First-principles data

tetragonal scheelite BiVO4, S atom occupying an O lattice site, 6.25% S
functional: B3PW91
theoretical largest eigenvalue gap in the neighborhood of the Fermi level: 3.165 eV
theoretical gap between the highest occupied and lowest unoccupied levels: 3.165 eV

Mg2Au3Ag4 in C2/m, #12
functional: DFT (PBEsol)
heat of formation: -0.3 eV per atom

Y4SiAs2Se in I-4m2, #119, S atom occupying an As lattice site (site 2 of 2), 1 in 8
functional: DFT (PBEsol)
ΔE_sub: -1.4 eV

Rh2CuAgAl8 in P-1, neutral O interstitial, 24-atom cell
functional: r2SCAN meta-GGA
largest host-atom relaxation distance: 0.378 Å

ScCuOS in R-3m, #166, Cl atom occupying an O lattice site, 1 in 8
functional: DFT (PBEsol)
net spin magnetic moment per cell: 1 Bohr magnetons
maximum local spin moment: 0.123 Bohr magnetons

SrGeOSe2 (100) in P2_12_12_1, #19, 4.6 Å film
functional: HSE06 hybrid DFT
theoretical band gap: 3.4 eV
measured: bulk SrGeOSe2 (P212121): band gap 3.16 eV (UV-vis diffuse reflectance)

Ti2Pt2Se5Te3 in P3m1, neutral Te interstitial, 36-atom cell, from the pure elements
functional: r²SCAN+D3(BJ)
remark: doubtful: it includes the strain energy of another functional's geometry
defect formation energy: 1.2 eV

ordered W0.5Mo0.5S1.5Te0.5 in Pm, #6
functional: HSE06+D3
theoretical direct band gap: 1.790 eV

zinc-blende AlAs in F-43m, Cl substituting for As, 1 in 27
functional: M08-SO
theoretical largest eigenvalue gap in the neighborhood of the Fermi level: 2.386 eV
measured: undoped AlAs (zincblende, F-43m): band gap 2.15 eV (300 K, indirect, excitonic gap, photoluminescence)

TiSn3S6Se2 in P3m1, neutral S vacancy (site 4 of 6), 36-atom cell
functional: rVV10
remark: doubtful: the moment doesn't fit the electron count, so bands are partly filled on this k-mesh
net spin magnetic moment per cell: 1.801 Bohr magnetons
maximum local spin moment: 0.477 Bohr magnetons

CuSO4 (101) in P-42c, #112, 7.9 Å film
functional: DFT (PBEsol)
ionization potential: 7.3 eV

Ge2Bi2Te5 in R3m, Zn substituting for Bi (site 2 of 2), 1 in 8
functional: r²SCAN+rVV10
ΔE_sub: -0.2 eV

Ba3RuSb2O6 in P-3m1, #164
functional: BLYP
N(E) within ~0.4 eV of EF: 0.365 states/eV per atom

Be2SnSiAs4 in I-4
functional: DFT (PBEsol)
remark: doubtful
orientationally averaged electronic relative permittivity εr,∞: 12.36
zero-frequency electronic refractive index (directional average): 3.515

Ca3Mg4 (110) in I4/mmm, #139, 7.9 Å film
functional: vdW-DF-cx
work function Φ: 2.2 eV

Au2Ag3 (010) in Fdd2, #43, 10.5 Å film
functional: r²SCAN+SOC
remark: doubtful: a label or description may not fit the structure that was computed
N(E) within ~0.2 eV of EF: 0.286 states/eV per atom